Compound & Space group & Case & Functional & Remark & Result & measured \\
\hline
ZrSnS$_2$Se$_2$ & Pm & - & HSE06 & - & computed smallest direct gap 1.243 eV & - \\
trigonal lithium niobate(11$\bar{2}$0) slab & - & slab thickness = 10.1 Å & PBE & - & ionization potential 7.11 eV & - \\
PdNiGe$_2$(0 1 0) slab & Pmc2$_1$ & slab thickness = 17.8 Å & LDA & - & computed band gap E$_g$ 0.00 eV & - \\
In$_2$AsP & Cm & - & PBE & - & mean nearest-neighbour (NN) distance of phosphorus for a coordination number of 4 2.595 Å; mean nearest-neighbour (NN) distance of arsenic for a coordination number of 4 2.653 Å & - \\
CsLaNF & R3m & - & PBE & - & lattice parameter a 3.856 Å; unit cell dimension c 21.50 Å & - \\
titanium dioxide & P3$_1$21 & - & PBE & - & lattice parameter a 5.756 Å; unit cell dimension c 6.327 Å; mass per unit volume 2.192 g/cm^3; mean nearest-neighbor separation 1.822 Å; shortest interatomic contact 1.822 Å & TiO2 (tetragonal): density 4.25 g/cm³ (theoretical (fully dense)) \\
PdPtSTe & R3m & free-standing 2D crystal, 2-layer stack & optB88-vdW & - & average DOS within approximately ±0.2 eV of the Fermi level 0.593 states/eV per atom & - \\
Hf$_3$ZrO$_8$ & Pmm2 & neutral vacant hafnium site (site 1 of 2), 24 atoms/cell & PBEsol & - & largest atomic spin magnetic moment 0.420 μB & - \\
ReTe2 & Pa-3 & (001) surface, 13.1 Å film & PBE & - & surface energy γ 0.50 J/m² & - \\
gallium arsenide & R$\bar{3}$m & neutral vacant gallium site, 28 atoms/cell & r2SCAN & - & average outward relaxation of the first-neighbor shell around the defect -0.029 Å; maximum atomic displacement in the host lattice 0.559 Å & - \\
MnCo2Ge & Fm-3m & - & TPSS & - & average DOS within approximately ±0.4 eV of the Fermi level 0.328 states/eV per atom; spin polarization near the Fermi level 86.82 %; largest atomic spin magnetic moment 3.030 μB & ordered moment 3.25 μB (for Mn, XMCD) \\
OsPtO4 & Cmmm & (010) surface, 12.9 Å film & AM05 & doubtful: it includes the strain energy of another functional's geometry & surface energy γ 0.95 J/m² & - \\
GeSi$_3$O$_8$ & Cmmm & nitrogen on the oxygen site (site 3 of 3), 1/32 substitution & PBEsol & - & substitutional energy 4.62 eV & - \\
beta-gallium(III) selenide(0 1 0) slab & Cc & slab thickness = 5.8 Å & PBE0@PBE & - & computed smallest direct gap 3.299 eV & bulk Ga2Se3 (β, Cc): band gap 1.98 eV (300 K, electrical) \\
WMoS$_2$Se$_2$ & Pm & neutral sulfur-on-selenium antisite (site 4 of 4), 24 atoms/cell & r²SCAN+D3(BJ) & - & average outward relaxation of the first-neighbor shell around the defect -0.020 Å; maximum atomic displacement in the host lattice 0.025 Å & - \\
Sc8InGaAl2N12 & P-1 & - & LDA & - & hole effective mass m$_h$* harmonically averaged over directions 0.677 m0 & - \\
HZO & P2$_1$/m & - & PBE & - & lattice parameter a 5.261 Å; unit cell dimension b 3.613 Å; unit cell dimension c 7.222 Å; mass per unit volume 8.074 g/cm^3; mean nearest-neighbor separation 2.075 Å; conventional unit cell angle β 90.02 degrees & - \\
cadmium oxide(0 0 1) slab & Fm$\bar{3}$m & slab thickness = 9.4 Å & PBEsol & - & surface energy γ 0.68 J/m² & CdO (Fm-3m): mean surface energy 0.5 J/m² (rough surface enthalpy from heat of dissolution of powder, heat of solution calorimetry) \\
thallium bismuth sulfide(11$\bar{2}$0) slab & R$\bar{3}$m & slab thickness = 6.2 Å & MACE-MPA-0 (machine-learned potential) & - & surface energy γ 0.46 J/m² & - \\
HfZr2TiO8 & C222 & V substituting for Zr, 16.7% V & PBEsol & - & cell spin magnetic moment 1 μB; largest atomic spin magnetic moment 0.718 μB & - \\
RhCo$_2$(11$\bar{2}$0) slab & P$\bar{3}$m1 & slab thickness = 6.5 Å & PBE & - & mean nearest-neighbor separation 2.424 Å; slab thickness between the outermost nuclei 5.183 Å; shortest interatomic contact 2.367 Å & - \\
BeFeNiSi & - & thin film exposing the (110) face, roughly 8 Å in thickness, outermost Be sites occupied by Ga & PBE & - & average DOS within approximately ±0.2 eV of the Fermi level 0.520 states/eV per atom; spin polarization near the Fermi level -12.94 % & - \\
rock salt rubidium bromide & - & neutral interstitial hydrogen atom, 32-atom supercell, Br-rich conditions & PBEsol & - & defect formation energy 2.16 eV & - \\
Sn$_3$GeO$_8$ & I$\bar{4}$2m & - & MACE-MPA-0+D3(BJ) (machine-learned potential) & - & cell volume per atom 11.0 Å3/atom & - \\